When calcite-type scandium orthoborate is calculated with HSE06 hybrid DFT, the theoretical smallest direct gap is 6.29 eV, the crystallographic density D_x is 3.44 g/cm³ and the energy above the convex hull of competing phases is -20 meV atom⁻¹. Measurements on it find a density of 3.45 g/cm³ (calcite type).
We ran HSE06 hybrid DFT on monoclinic ordered K0.5Na0.5AlSb4 [Pm] and found that its theoretical smallest direct gap is 0.48 eV.
When trigonal Ba8Bi3C6H6Te3I4F15 [P3] is calculated with HSE06 hybrid DFT, the theoretical smallest direct gap is 0.21 eV.
When tetragonal iron thiogermanate [I-42m] is calculated with HSE06 hybrid DFT, the theoretical smallest direct gap is 2.71 eV. Experimentally, Fe2GeS4 (Pnma) has a band gap of 1.36 eV (direct).
We ran HSE06 hybrid DFT on I-copper tungsten selenide and found that its theoretical smallest direct gap is 2.32 eV, its crystallographic density D_x is 5.55 g/cm³ and its energy above the convex hull of competing phases is -10 meV atom⁻¹.
When cubic Ag3TaTe4 [P-43m] is calculated with HSE06 hybrid DFT, the theoretical smallest direct gap is 2.32 eV and the theoretical band gap with SOC is 1.80 eV.
When cubic trimagnesium diantimonide [P2_13] is calculated with HSE06 hybrid DFT, the theoretical smallest direct gap is 2.15 eV.
When LiLuSn [F-43m] is calculated with HSE06 hybrid DFT, the theoretical smallest direct gap is 1.31 eV.
We ran HSE06 hybrid DFT on tetragonal Be3SiAs2Te2 [P-4m2] and found that its theoretical smallest direct gap is 1.48 eV and its theoretical band gap with SOC is 1.21 eV.
When tetragonal germanium(IV) oxide [I4/m] is calculated with B3LYP, the theoretical smallest direct gap is 4.91 eV, the crystallographic density D_x is 4.96 g/cm³ and the energy above the convex hull of competing phases is 125 meV atom⁻¹. In experiments on GeO2 (argutite, P42/mnm), the density is 6.28 g/cm³ (from X-ray cell). In experiments on GeO2 (rutile, P42/mnm), the band gap is 4.68 eV (10 K, optical absorption).
When rhombohedral B22P3S4 [R-3m] is calculated with HSE06 hybrid DFT, the theoretical smallest direct gap is 3.99 eV.
When rhombohedral La4Ti3O12 [R32] is calculated with r2SCANh, the theoretical smallest direct gap is 3.88 eV, the theoretical band gap with SOC is 3.81 eV, the crystallographic density D_x is 6.31 g/cm³ and the energy above the convex hull of competing phases is 17 meV atom⁻¹. As measured, La4Ti3O12 (R-3) has a band gap of 3.95 eV (powder, diffuse reflectance onset).
We ran HSEsol on cubic Sc3Au3Sb4 [I-43d] and found that its theoretical smallest direct gap is 1.09 eV, its crystallographic density D_x is 9.34 g/cm³ and its energy above the convex hull of competing phases is 5 meV atom⁻¹.
We ran HSE06 hybrid DFT on LiInSe2 [Fd-3m] and found that its theoretical smallest direct gap is 1.86 eV. In experiments on LiInSe2 (orthorhombic, Pna21), the band gap is 2.86 eV (direct).
When zircon-type bismuth vanadium tetraoxide is calculated with r2SCANh, the theoretical smallest direct gap is 3.60 eV, the theoretical band gap with SOC is 3.37 eV, the crystallographic density D_x is 6.31 g/cm³ and the energy above the convex hull of competing phases is -61 meV atom⁻¹. In the lab, it shows a density of 6.25 g/cm³ (dreyerite, X-ray).
When SiTe2 [Fdd2] is calculated with HSE06 hybrid DFT, the theoretical smallest direct gap is 1.95 eV.
When BaY2ZnTe5 [I4/mcm] is calculated with HSE06 hybrid DFT, the theoretical smallest direct gap is 0.57 eV.
When rhombohedral CuCdScO3 [R3m] is calculated with HSE06 hybrid DFT, the theoretical smallest direct gap is 2.74 eV.
When rhombohedral mercury titanate [R-3] is calculated with HSE06 hybrid DFT, the theoretical smallest direct gap is 3.04 eV, the crystallographic density D_x is 8.01 g/cm³ and the energy above the convex hull of competing phases is 68 meV atom⁻¹.
We ran HSE06 hybrid DFT on cubic silver aluminium diselenide [P2_13] and found that its theoretical smallest direct gap is 1.35 eV. As measured, AgAlSe2 (I-42d) has a band gap of 2.55 eV.
We ran HSE06 hybrid DFT on rhombohedral LiVMoO6 [R3] and found that its theoretical smallest direct gap is 4.00 eV.
When LiNbO3-type zinc tin trioxide [R3c] is calculated with HSE06 hybrid DFT, the theoretical smallest direct gap is 3.20 eV, the crystallographic density D_x is 6.87 g/cm³ and the energy above the convex hull of competing phases is 42 meV atom⁻¹. Measurements on it find a band gap of 3.4 eV.
When trigonal AgGaP2S6 [P-31c] is calculated with HSE06+D3, the theoretical smallest direct gap is 2.24 eV, the crystallographic density D_x is 3.67 g/cm³ and the energy above the convex hull of competing phases is 8 meV atom⁻¹.
When orthorhombic InTaNF3 [Cmc2_1] is calculated with HSE06 hybrid DFT, the theoretical smallest direct gap is 1.94 eV, the theoretical band gap with SOC is 1.93 eV, the crystallographic density D_x is 4.81 g/cm³ and the energy above the convex hull of competing phases is 178 meV atom⁻¹.